DFT results

With vdW-DF2, we obtain for NaCl-type barium selenide a C33 of 77.4 GPa, a C44 of 15.4 GPa and a C66 of 15.4 GPa.

With r2SCAN0, we obtain for Ca(OH)2 (calcium hydroxide) (P-3m1) a C33 of 41.8 GPa, a C44 of 11.8 GPa and a C66 of 38.1 GPa. Measurements on it find a C33 of 32.6 GPa (portlandite), a C44 of 12 GPa (portlandite, single crystal, Brillouin spectroscopy) and a C66 of 36.3 GPa (single crystal, Brillouin scattering).

With BEEF-vdW, we obtain for fcc Ca (Fm-3m) a C33 of 21.5 GPa, a C44 of 14.3 GPa and a C66 of 14.3 GPa. Experiment gives it a C44 of 14 GPa (single crystal).

Calculations on orthorhombic iron diselenide with BLYP yield a C33 of 195 GPa, a C44 of 62.9 GPa and a C66 of 87.2 GPa.

Calculations on rock-salt sodium chloride (Fm-3m) with r²SCAN yield a C33 of 59.7 GPa, a C44 of 13.7 GPa and a C66 of 13.7 GPa. As measured, it has a C44 of 12.68 GPa (300 K) and a C66 of 12.8 GPa (single crystal).

With optB86b-vdW, we obtain for LiLuF4 (I41/a) a C33 of 172 GPa, a C44 of 40.1 GPa and a C66 of 21.5 GPa.

With optB88-vdW, we obtain for rock-salt rubidium iodide a C33 of 32.9 GPa, a C44 of 2.6 GPa and a C66 of 2.6 GPa. As measured, it has a C44 of 2.9 GPa (rocksalt, low-temperature limit).

With revPBE+D3, we obtain for rutile NiF2 (P42/mnm) (remark: D3 may have made this false) a C33 of 192 GPa, a C44 of 39.3 GPa and a C66 of 89.2 GPa. Experimentally, it has a C33 of 220.8 GPa (300 K, ultrasonic pulse superposition), a C44 of 46.5 GPa (300 K, ultrasonic pulse superposition) and a C66 of 99.4 GPa (300 K, ultrasonic pulse superposition).

With LDA, we obtain for monazite cerium phosphate a C33 of 213 GPa, a C44 of 50.5 GPa and a C66 of 43.8 GPa.

Calculations on cubic boron arsenide with BEEF-vdW yield a C33 of 264 GPa, a C44 of 143 GPa and a C66 of 143 GPa. Measurements on it find a C44 of 149 GPa (zinc blende, single crystal, 300 K, picosecond ultrasonics with literature bulk modulus).

With rev-vdW-DF2, we obtain for L12 scandium trialuminide a C33 of 183 GPa, a C44 of 69.9 GPa and a C66 of 69.9 GPa.

With vdW-DF2, we obtain for Mn2SiO4 (manganese orthosilicate) (Pnma) a C33 of 217 GPa, a C44 of 34.5 GPa and a C66 of 9.4 GPa.

Calculations on AlO(OH) (Pmn21) with r2SCANh yield a C33 of 365 GPa, a C44 of 172 GPa and a C66 of 134 GPa.

With r²SCAN, we obtain for alpha-gallium nitride a C33 of 396 GPa, a C44 of 96.2 GPa and a C66 of 112 GPa. As measured, GaN (P63mc) has a C33 of 398 GPa (single crystal, 300 K), a C44 of 105 GPa (single crystal, 300 K) and a C66 of 123 GPa.

Calculations on akimotoite (MgSiO3) (R-3) with vdW-DF-cx yield a C33 of 344 GPa, a C44 of 102 GPa and a C66 of 144 GPa. Experiment gives it a C33 of 368 GPa (single crystal, Brillouin spectroscopy at room conditions), a C44 of 106 GPa (ilmenite structure, 298 K) and a C66 of 152 GPa (ilmenite, single crystal).

With GGA-PBEsol, we obtain for TiOCl (Pmmn) a C33 of 4.8 GPa, a C44 of 2.0 GPa and a C66 of 42.4 GPa.